DFT results

Q: What does r²SCAN+rVV10 give for IrPSe in Pmn2_1?
A: The formation energy per atom is -0.73 eV atom⁻¹.

Task: estimate the r²SCAN with independent particles and r²SCAN's gap, where absorption reaches 1 per μm result for chalcopyrite zinc tin diarsenide.
Answer: photon energy at which the absorption coefficient reaches 1 μm⁻¹ 0.50 eV

Task: estimate the r²SCAN+rVV10 result for CeTiO4 in I41/amd.
Answer: net magnetization 0.00 Bohr magnetons per atom

Task: estimate the r²SCAN result for CaPb3 in Pm-3m.
Answer: theoretical density 9.26 g/cm^3, ΔE vs. competing phases -49 meV per atom, cohesive energy Ec 3.04 eV atom⁻¹ and DOS at the Fermi level 0.26 per eV per atom

Q: What does r²SCAN give for LuPd2Al in Fm-3m?
A: The cell volume per atom is 17.1 Å3/atom.

Q: What does HSE06 give for K3AsO3 in P213?
A: The calculated smallest valence-to-conduction band separation at the same k-point is 4.81 eV.

Q: What does r²SCAN give for MgTeO4 in Cmmm?
A: The average electron effective mass is 0.33 m_0.

Task: estimate the RPBE result for Ag2TeO3 in P21/c (compare: mixture).
Answer: RPBE equilibrium volume 25.06 Å3/atom and RPBE formation energy -0.477 eV atom⁻¹
Measurements on Ag2TeO3 (P21/c) find a volume of 15.13 Å³/atom (diffraction).